Computed values

1. CoF2 in P42/mnm, +0.8% biaxial strain in the (001) plane: PBEsol strain normal to the (001) plane -0.744 %
2. TaN in P-62m: PET-OMAD-S (machine-learned potential) energy of formation -1.33 eV per atom [experimental value: TaN (phase not stated): formation enthalpy -58.2 kcal/mol (298 K)]
3. Hf3ZrO8 in Amm2, orthorhombic, +1.6% biaxial strain in the (100) plane: PBEsol volume 11.2 Å³ per atom
4. wurtzite indium phosphide: GW (G₀W₀@PBE) calculated smallest direct gap 1.412 eV [experimental value: InP (P63mc): band gap 1.42 eV (nanostructure, 300 K, photoluminescence)]
5. strontium carbonate (SrCO3) in R-3c, rhombohedral, on the lattice of CaCO3: PBE0 calculated band gap 7.90 eV
6. WSiC2 in P3m1, trigonal: PBE density of states within about 0.2 eV of the Fermi level 0.336 states/eV per atom
7. titanium dioxide (TiO2) in Fd-3m, cubic, -0.75% biaxial strain in the (110) plane: Buckingham (force field) energy relative to the unstrained cell 0.616 meV/atom, mean in-plane stress, positive in tension -0.507 GPa
8. SnSi4C5 in R3m, rhombohedral: PET-OMAD-S (machine-learned potential) volume 11.4 Å³ per atom
9. MoSiC2 in P-4m2, tetragonal, +3% biaxial strain in the (001) plane: WC density of states within about 0.2 eV of the Fermi level 0.661 states/eV per atom, mean Fermi velocity 3.924 10⁵ m/s
10. Sn3As2 in Pn-3m, cubic, at 1.5 GPa: PBEsol lattice constant a 6.621 Å, density 5.788 g/cm³, mean distance to the nearest neighbour 2.867 Å, shortest distance from Sn to its first shell of neighbours 2.867 Å, longest distance from Sn to its first shell of neighbours 2.867 Å, change in volume -2.922 %
11. Zn5SSe3Te in Imm2, -1.6% biaxial strain in the (001) plane: PBE energy relative to the unstrained cell 2.922 meV/atom, mean in-plane stress, positive in tension -1.242 GPa
12. calcium metasilicate (CaSiO3) in Pm-3m, cubic, on the lattice of PbSiO3: revPBE shear modulus (Hill average) 101.6 GPa, Young's modulus (Hill average) 236.3 GPa, elastic constant C11 183.2 GPa, elastic constant C12 83.39 GPa, elastic constant C44 163.1 GPa
13. VReS4, 2D sheet, -2% biaxial strain in its plane: PBEsol (remark: doubtful) hole mass (harmonic mean over directions) 0.869 m_e
14. In3GaSe4 in Pm, monoclinic, -2.4% uniaxial strain along [100]: PET-OMat-S+D3(BJ) (machine-learned potential) energy relative to the unstrained cell 2.922 meV/atom, uniaxial stress, positive in tension -1.394 GPa
15. Mg4GeSiO8 in C2/m, monoclinic: PBE density 3.753 g/cm³, mean distance to the nearest neighbour 1.885 Å, lattice constant a 10.21 Å, lattice constant b 5.893 Å, lattice constant c 5.843 Å, β of the conventional cell 124.9 °
16. Sr2PbTi3O9 in P4/mmm, tetragonal: r2SCAN volume 12.1 Å³ per atom
17. Pt2Mo-type VNi2 in Immm, -1.5% biaxial strain in the (100) plane, other dimensions held: MS2 mean Fermi velocity 3.523 10⁵ m/s
18. indium niobate (InNbO4) in Cmmm, orthorhombic: r2SCAN mean electron mass 0.69 electron masses
19. tetrataenite (NiFe), started as Cmmm: PET-OMat-S (machine-learned potential) energy relative to the CuPt type structure -56.47 meV/atom
20. AgCu2Sn in Pm, monoclinic: PET-MAD-S 1.6 (machine-learned potential) volume 15.7 Å³ per atom
21. Pb2GeSi in C2/m, monoclinic: PBE density 7.342 g/cm³, mean distance to the nearest neighbour 2.641 Å, lattice constant a 12.87 Å, lattice constant b 3.595 Å, lattice constant c 10.36 Å, β of the conventional cell 103.6 °
22. TaWMoP3 in Amm2, +2.4% uniaxial strain along [100]: PBE density of states within about 0.2 eV of the Fermi level 0.434 states/eV per atom, energy relative to the unstrained cell 8.895 meV/atom, uniaxial stress, positive in tension 7.805 GPa
23. SrBaRu2O6 in P4/mmm, tetragonal, -1.5% biaxial strain in the (001) plane: MACE-MPA-0 (machine-learned potential) volume 12.8 Å³ per atom
24. W3MoO12 in Pmm2, orthorhombic, +1.5% biaxial strain in the (001) plane: PET-MAD-S 1.6 (machine-learned potential) volume 14.2 Å³ per atom